DFT results

When Ag$_{5}$Sc [C2/m] is calculated with SevenNet-0 (machine-learned potential), the atomic volume is 18.5 Å³ per atom.
When C10H10F6ClN2P [C2/m] (+4.5% shear strain between [100] and [010]) is calculated with r2SCAN+rVV10 (remark: doubtful), the m$_{h}$* (harmonic average over directions) is 6.899 m₀.
We ran PET-MAD-S 1.6 (machine-learned potential) on hexagonal Ni$_{3}$N (-2% uniaxial strain along [11-20]) and found that its atomic volume is 9.6 Å³ per atom.
When NiTa$_{7}$ [I4/mmm] is calculated with DFT (LDA), the atomic volume is 16.3 Å³ per atom.
When HfZrB [P2/m] is calculated with DFT (r2SCAN), the shortest Zr nearest-neighbour distance is 2.520 angstrom and the longest Zr bond length in the first coordination shell is 3.275 angstrom.
We ran DFT (PBEsol) on Lu3InC [Pm-3m] (remark: without LO-TO splitting) and found that its highest-frequency Γ mode without LO–TO splitting is 381 cm⁻¹.
When RhSrRbF$_{6}$ [F-43m] is calculated with hybrid DFT (HSE06), the theoretical lowest direct band-gap energy E$_{dir}$ is 4.707 eV.
When Y6NbSe12 [R-3] is calculated with DFT (PBEsol), the atomic volume is 25.7 Å³ per atom.
We ran PET-MAD-S 1.6 (machine-learned potential) on BiTe [P6$_{3}$/mmc] and found that its energy difference ΔE vs. the rock salt (B1) structure is 178.4 meV per atom.
We ran PET-OMat-S (machine-learned potential) on ordered ScCo$_{2}$Sn$_{0.5}$Ge$_{0.5}$ [P4/nmm] (on the lattice of Sc2Ir4SnGe) and found that its K$_{0}$ is 70 GPa.
When VSnSe3Te [Pm] (on the lattice of VPtSe3Te) is calculated with r2SCAN+D3(BJ), the magnetic moment is 0.24 μ_B/atom.
We ran DFT (PBEsol) on CsBrF$_{6}$ [R-3m] (remark: doubtful) and found that its CBM effective mass is 2.00 m₀.
In experiments on SnPbO3 (Fd-3m), the band gap is 2.8 eV (powder, UV-vis diffuse reflectance). We ran DFT (PBEsol) on SnPbO$_{3}$ [R3c] and found that its theoretical E$_{g}$ is 1.59 eV.
When Ni$_{4}$InCo [Pm] is calculated with PET-OMat-S (machine-learned potential), the atomic volume is 12.4 Å³ per atom.
When Cd3ZnSeTe3 [P3m1] is calculated with Stillinger-Weber (force field), the atomic volume is 30.9 Å³ per atom.
We ran DFT (LDA) on MnP-type NiSi and found that its DOS within ~0.2 eV of E$_{F}$ is 0.277 states/eV per atom.
We ran SevenNet-l3i5 (machine-learned potential) on MnUSr$_{2}$O$_{6}$ [Fm-3m] and found that its longitudinal acoustic velocity (polycrystalline average) is 4.942 km/s, its transverse elastic wave velocity in the polycrystal is 2.526 km/s and its Debye temperature derived from elastic moduli is 343.1 K.
When C$_{10}$H$_{18}$Br$_{2}$N$_{4}$Te$_{2}$Sn [P-1] is calculated with DFT (LDA) (remark: doubtful: it includes the strain energy of another functional's geometry), the E$_{f}$ is -0.26 eV atom⁻¹.
We ran hybrid DFT (HSE06) on Al$_{3}$PtNi$_{4}$ [P4/mmm] (remark: doubtful: it includes the strain energy of another functional's geometry) and found that its E$_{f}$ is -0.67 eV atom⁻¹.
When CoFeBi2O8 [Cmmm] is calculated with LAK, the theoretical E$_{g}$ is 0.00 eV.
When C5H8NO3PS [P21/c] is calculated with rVV10 (remark: doubtful), the m$_{h}$* (harmonic average over directions) is 5.072 m₀.
When Pb$_{2}$Hg$_{3}$S$_{2}$Te$_{3}$ [Cm] is calculated with MACE-MPA-0 (machine-learned potential), the E$_{f}$ is -0.21 eV atom⁻¹.
We ran DFT (r2SCAN) on ZnSb$_{2}$ [P-3m1] (on the lattice of CdSb2) and found that its average distance from each atom to its closest neighbor is 3.035 angstrom and its average Zn-site bond length (6 nearest neighbors) is 3.064 angstrom.
We ran hybrid DFT (HSE06) on BiFe$_{2}$Sr$_{2}$AsN [Cm] and found that its theoretical E$_{g}$ is 0.00 eV.
We ran DFT (PBEsol) on Mn3Co2Ni7 [Pmmm] and found that its magnetic moment is 1.13 μ_B/atom.
When Mg2ZnO3 [I4/mmm] (+0.5% biaxial strain in the (100) plane) is calculated with DFT (PBEsol), the low-frequency dielectric constant is 14.1.
We ran DFT (r2SCAN) on Ba4Pt2AuZn [P-6m2] (+2.4% biaxial strain in the (11-20) plane) and found that its strain perpendicular to the (11-20) plane is -1.916 %.
When Cu2HPSe4 [P1] is calculated with DFT (r2SCAN), the unit-cell edge length a is 5.336 angstrom, the unit-cell parameter b is 5.421 angstrom, the lattice parameter c is 6.631 angstrom, the ρ is 4.970 g cm⁻³ and the average distance from each atom to its closest neighbor is 2.080 angstrom.
When NiCu$_{2}$Ba$_{2}$O$_{2}$Se$_{2}$ [I4/mmm] is calculated with SevenNet-l3i5 (machine-learned potential), the K$_{0}$ is 65 GPa.
When Fe7Ru3PdNi3 [P4mm] is calculated with DFT (PBEsol) (remark: doubtful), the magnetic moment is 1.01 μ_B/atom.
When MoRe$_{3}$O$_{12}$ [Pmmm] is calculated with MACE-MPA-0 (machine-learned potential), the arithmetic mean of the Voigt and Reuss shear moduli is 108.8 GPa, the VRH Young's modulus is 277.6 GPa, the isotropic Poisson ratio (VRH) is 0.276, the longitudinal acoustic velocity (polycrystalline average) is 7.429 km/s, the transverse elastic wave velocity in the polycrystal is 4.133 km/s and the Debye temperature derived from elastic moduli is 571.3 K.
When PtCo$_{2}$Mo [I4/mmm] is calculated with TASK (remark: doubtful), the DOS within ~0.2 eV of E$_{F}$ is 0.907 states/eV per atom, the average v$_{F}$ is 3.576 10⁵ m/s, the spin polarisation of the electronic states near the Fermi level is -24.64 % and the maximum spin magnetic moment on a single atom is 1.329 μB.